## orthorhombic iridium monosilicide
r²SCAN+rVV10 results
N(E) within ~0.4 eV of E_F: 0.353 states/eV per atom

## ZnSe (P4/nmm), +3% biaxial strain in the (001) plane, other dimensions held
PET-MAD-S 1.6+D3(BJ) (machine-learned potential) results
remark: without LO-TO splitting
highest Γ-point phonon frequency: 236 1/cm
measured: unstrained ZnSe (zincblende, F-43m): highest zone-centre phonon 207 cm⁻¹ (Raman scattering)

## Pt2Ge3 (P-3m1), keeping the Ni2Ge3 lattice
DFT (PBE) results
ρλ figure of merit for c-axis transport: 11.12 10⁻¹⁶ Ω m²

## CoFe3Li4O8 (R-3m)
r2SCAN meta-GGA results
maximum atom-resolved spin moment: 4.086 μB

## Al3AsSb2 (P3m1), under +4.5% shear between [0001] and [1-100]
DFT (PBEsol) results
remark: without LO-TO splitting
highest Γ-point phonon frequency: 353 1/cm

## LiAgSbNi3O8 (R3m)
DFT (PBEsol) results
magnetic moment: 0.21 μB per atom

## ZnMg2O3 (C2/m), C2/m ordered phase, 50% dissimilar pairs
revTPSS results
remark: doubtful: it includes the strain energy of another functional's geometry
heat of formation: -2.31 eV/atom

## HZO (P-4m2)
r2SCAN meta-GGA results
atomic volume: 11.1 Å³ per atom